Within OFR2, orthorhombic Ti3NbSi2 [Cmme, #67] is found to have a calculated VBM–CBM gap of 0.0 eV.

Within r2SCAN, hexagonal Mo2Sn2C [P63/mmc, #194] is found to have a density of states within about 0.2 eV of the Fermi energy of 0.468 states/eV per atom.

Within HSE06, moganite (silicon dioxide) [C2/c, #15] (+1.5% shear strain between [010] and [001]) is found to have a calculated VBM–CBM gap of 7.8 eV. Experiment gives unstrained SiO2 (amorphous, fused silica) a band gap of 8.9 eV.

tetragonal Rb2LiAuH6 [I4/mmm, #139] (+0.5% uniaxial strain along [100]) was studied in PBEsol+D3 (remark: doubtful), where its conduction-band effective mass equals 0.88 m_0.

orthorhombic TaWMo4CoIr [Pmm2, #25] was studied in PBEsol, where its E_f equals 0.0 eV atom⁻¹.

monoclinic HfW2N3 [P21/m, #11] was studied in rev-vdW-DF2 (remark: doubtful: it includes the strain energy of another functional's geometry), where its E_f equals -0.7 eV atom⁻¹.

Within PBEsol, orthorhombic MnFe5Co6 [Cmmm, #65] (remark: doubtful) is found to have a density of states within about 0.4 eV of the Fermi energy of 1.352 states/eV per atom, a spin polarization P close to the Fermi level of -9.09 %, a Hill-averaged shear modulus GH of 101.6 GPa, a Young's modulus (Voigt–Reuss–Hill average) of 241.6 GPa, a maximum local spin moment of 2.262 μB and a Poisson's ratio νH in the Hill approximation of 0.189.

Within MACE-MPA-0 (machine-learned potential), orthorhombic Ag2GeSiTe4 [Aem2, #39] is found to have an E_f of 0.0 eV atom⁻¹.

tetragonal Ta5Cr4Ni [P4/mmm, #123] was studied in PBEsol, where its cell volume per atom equals 14 Å³ per atom.

Within PBEsol, SrPb2Te3 [P-3m1] (remark: doubtful) is found to have a static relative permittivity of 45.

Within HSE06+D3, tellurite (tellurium dioxide) (-0.8% uniaxial strain along [001]) is found to have a lattice constant a of 5.478 Å, a lattice constant b of 5.593 Å, a c-axis lattice parameter of 12.25 Å, a density of 5.649 g/cm^3, an avg. NN distance rNN of 1.892 Å and a smallest first-neighbour distance of oxygen of 1.889 Å. In experiments on TeO2 (Pbca), a = 5.464, b = 5.607, c = 12.035 Å (diffraction, on the paper's own axes). In experiments on unstrained TeO2 (tellurite, orthorhombic, Pbca), the density is 5.7514 g/cm³ (X-ray).

Within r2SCAN, cubic Nb3Pt [Pm-3n, #223] (on the lattice of Hf3Pt) is found to have an avg. NN distance rNN of 2.769 Å and an average nearest-neighbor distance at the 14-coordinate Nb site of 3.126 Å.

ilmenite-type ZnSnO3 [R-3] (-3% uniaxial strain along [0001], other dimensions held) was studied in TASK (remark: doubtful), where its orientationally averaged effective hole mass (harmonic average) equals 3.050 m_0.

Within PBEsol, trigonal Sr2CoZnO2S2 [P3m1, #156] is found to have an E_f of -1.7 eV atom⁻¹.

rhombohedral YCuF6 [R-3, #148] was studied in PBEsol+U (remark: doubtful), where its orientationally averaged effective hole mass (harmonic average) equals 4.259 m_0.

TiNbMn4 [F-43m] was studied in optB88-vdW (remark: doubtful: it includes the strain energy of another functional's geometry), where its E_f equals -0.2 eV atom⁻¹.